Computed values

| formula | symmetry | case | observed | method | remark | result |
|---|---|---|---|---|---|---|
| 1T-VS$_2$ | P$\bar{3}$m1 | - | - | HSE06+D3(BJ) | - | maximum spin magnetic moment on a single atom 1.202 μB |
| NpCuPO | P4/nmm | - | - | optPBE-vdW | - | DOS within ~0.2 eV of E$_F$ 1.373 states/eV per atom; spin polarization ratio near the Fermi energy 95.29 %; maximum spin magnetic moment on a single atom 3.219 μB |
| NaTlO$_2$ | P6$_3$/mmc | neutral point defect Va$_{\mathrm{Na}}$, 32 atoms per supercell, pure elements as reference | - | r2SCAN | - | defect formation energy 4.26 eV |
| Y$_3$PdIn$_5$ | P$\bar{6}$2m | - | - | MACE-MPA-0 (machine-learned potential) | - | formation energy from the elements -0.58 eV atom⁻¹ |
| TiSnPtSe$_6$ | P312 | - | - | r2SCAN | doubtful | conduction-band effective mass 1.13 m0 |
| AgInTe$_2$ | Pmn2$_1$ | - | AgInTe2 (I-42d): volume = 33.02 Å³/atom (diffraction) | SevenNet-0 (machine-learned potential) | - | volume 35.5 Å^3/atom |
| CeCo3B2 | P6/mmm | - | - | PBEsol | - | DOS within ~0.4 eV of E$_F$ 0.768 states/eV per atom |
| SrCa$_2$Au$_3$ | P4/mmm | - | - | r2SCAN | - | volume 24.7 Å^3/atom |